First-principles data

| Compound | Symmetry | System | Theory | Remark | Result | lab value |
|---|---|---|---|---|---|---|
| rhombohedral Nb₃C₂ (0001) surface | R3̄c | 7.5 Å film | PBEsol | - | electron work function 4.72 eV | - |
| monoclinic Zn₂HgSSe₂ | Cm | - | PBEsol | - | electron effective mass m* 0.06 m_0 | - |
| tetragonal Al₅CuCo₄ (101) surface | P4/mmm | 11.1 Å film | MACE-MPA-0 (machine-learned potential) | - | surface formation energy 2.42 J/m^2 | - |
| tetragonal Al₂Ru₃Nb | P4/mmm | - | HSE06 | - | average DOS within approximately ±0.4 eV of the Fermi level 0.264 states/eV per atom | - |
| tetragonal Ga₂MgTe₄ | I4̄ | cadmium-on-magnesium substitution (CdMg), 1 in 5 | HSE06 | - | calculated max. energy gap near EF 2.202 eV; calculated energy separation between the highest filled and lowest empty states 2.202 eV | - |
| hexagonal GaBa (112̄0) surface | P6₃/mmc | 16.8 Å film | r2SCAN | - | surface formation energy 0.59 J/m^2 | - |
| hexagonal Os₂U | P6₃/mmc | - | r2SCAN+rVV10 | - | cell volume per atom 17.2 Å3/atom | Os2U (Fd-3m): volume 17.68 Å³/atom (diffraction) |
| NiAgSe3 | C2/m | - | PBEsol | - | bulk modulus B0 90 GPa | - |
| MgNiSn2 | Cmmm | Pd substituting for Ni, 1 in 9 | HSE06 | - | energy of substitution -0.94 eV | - |
| monoclinic ordered Cd₀.₄Zn₀.₆S | Cm | antimony-on-sulfur substitution (SbS) (next to 4 Zn), 1 in 15 | r2SCAN0 | doubtful: the run may have ended in a false, metastable or unconverged electronic or spin state | calculated max. energy gap near EF 1.846 eV; cell spin magnetic moment 0.000 μ_B; max. atomic spin moment ms 0.000 μ_B | - |
| tetragonal Ag₄Au₄Pd | I4/mmm | - | PBEsol | - | average DOS within approximately ±0.4 eV of the Fermi level 0.262 states/eV per atom | - |
| HfTiGe2O8 | Imm2 | - | SevenNet-0 (machine-learned potential) | - | cell volume per atom 10.8 Å3/atom | - |
| zircon-type scandium arsenate (110) surface | I4₁/amd | 9.5 Å film | LDA | - | calculated bandgap energy 3.40 eV | - |
| Na3Sr3P2Sb | P31m | C substituting for P, 1 in 6 | HSE06 | - | calculated energy separation between the highest filled and lowest empty states 0.836 eV; cell spin magnetic moment 1 μ_B; max. atomic spin moment ms 0.388 μ_B | - |
| tetragonal AgSr₄ (001) surface | I4/m | 8.1 Å film | r2SCAN | doubtful | average DOS within approximately ±0.2 eV of the Fermi level 1.002 states/eV per atom | - |
| rhombohedral SnVTiS₆ | R3 | - | r2SCAN+D3(BJ) | - | unit-cell edge length a 6.077 angstrom; c 16.97 angstrom; mass density 3.763 g/cm^3; mean nearest-neighbour distance 2.344 angstrom; average spacing between adjacent layers 5.655 angstrom | - |